DFT results

sX-LDA run on ZrSi3C4 (space group Amm2) finished: V/N = 11.6 Å³/atom
PET-OMat-S+D3(BJ) (machine-learned potential) run on Sb2SSeTe (space group C2/m), biaxially strained by -1% in the (100) plane finished: V/N = 27.2 Å³/atom
r²SCAN run on BaSeCl (space group Immm) finished: V/N = 34.1 Å³/atom
r²SCAN run on Ru2PtCu4Al3 intermetallic (space group P3m1), cell parameters taken from Co2PtCu4Al3 finished: nearest-neighbor distance averaged over all atoms = 2.416 Å, mean distance between the Ru site and its first-shell neighbors = 2.659 Å
PBEsol run on titanium zirconium bismuth phosphide (Ti3ZrBi2P2) (space group P-6m2), P3m1 atomic arrangement with 23% mixed pairs finished: Hill-averaged shear modulus GH = 62.01 GPa, isotropic Young's modulus in the Voigt–Reuss–Hill (VRH) scheme = 157.6 GPa, highest Γ-point phonon frequency of the simulation cell = 411.0 1/cm, Hill-averaged Poisson ratio = 0.270, vL (polycrystal) = 5.026 km/s, polycrystalline shear wave velocity = 2.819 km/s
r²SCAN run on cesium lithium chromium hydride (Cs2LiCrH6) (space group P-3m1), ferromagnetic (10-11) sheets with alternating magnetization finished: V/N = 16.9 Å³/atom
r²SCAN run on In2Al2SbAs3 (space group Cmmm) finished: V/N = 22.0 Å³/atom
r²SCAN run on calcium chromium phosphide (Ca2CrP3) (space group P-1), biaxially strained by -2% in the (001) plane finished: near-Fermi-level density of states (DOS, window half-width ≈ 0.4 eV) = 0.392 states/eV per atom, total energy per atom referenced to zero strain = 4.360 meV atom⁻¹, average of the two in-plane principal stresses (tension taken as positive) = -1.743 GPa
vdW-DF3-opt1 run on Sc3RuIr2Al3 intermetallic (space group P-62m), under uniaxial strain of -1.2% in the [0001] direction finished: V/N = 16.4 Å³/atom
PBEsol run on SmAg2Zn intermetallic (space group C2/c) finished: near-Fermi-level density of states (DOS, window half-width ≈ 0.2 eV) = 2.908 states/eV per atom, spin polarization P close to the Fermi level = 84.67 %, maximum spin magnetic moment on a single atom = 5.626 μ_B
PBEsol run on Heusler Co2MnGa (space group Fm-3m) finished: E_f = -0.23 eV atom⁻¹; vs experiment: formation enthalpy -120 kJ/mol (powder, 298 K, high-temperature direct synthesis calorimetry)
HSE06 run on SnMoS2Se2 (space group P-3m1) finished: computed E_gap = 0.00 eV